Calculations on the (11-20) surface plane of WTi3C4 (space group R-3m) (slab thickness = 6.1 Å) with DFT (PBE) yield a work function of 3.9 eV. Calculations on a two-dimensional (2D) nanosheet of HfSeTe with DFT (PBEsol) yield a work function of 4.8 eV. With DFT-LDA, we obtain for a two-dimensional (2D) nanosheet of 1T-TaS2 (number of layers: 2) a work function of 5.3 eV. In the lab, TaS2 (P-3m1) shows a work function of 5.2 eV. Calculations on the (110) surface plane of ZrSi2 (space group Cmcm) (slab thickness = 3.6 Å) with DFT (r2SCAN) yield a work function of 3.0 eV. As measured, ZrSi2 (Cmcm) has a work function of 3.95 eV. Calculations on the (110) surface plane of Hf2Pd (space group I4/mmm) (slab thickness = 6.9 Å) with DFT (r2SCAN) yield a work function of 4.0 eV. Calculations on the (11-20) surface plane of layered LiMoO2 (space group R-3m) (slab thickness = 8.3 Å) with DFT (PBEsol) yield a work function of 3.3 eV. Calculations on the (11-20) surface plane of TaSi3C2Ge2 (space group P3m1) (slab thickness = 5.1 Å) with DFT (r2SCAN) yield a work function of 4.7 eV. With DFT (PBE), we obtain for the (11-20) surface plane of NbMoN2 (space group P-6m2) (slab thickness = 7.3 Å) a work function of 3.8 eV.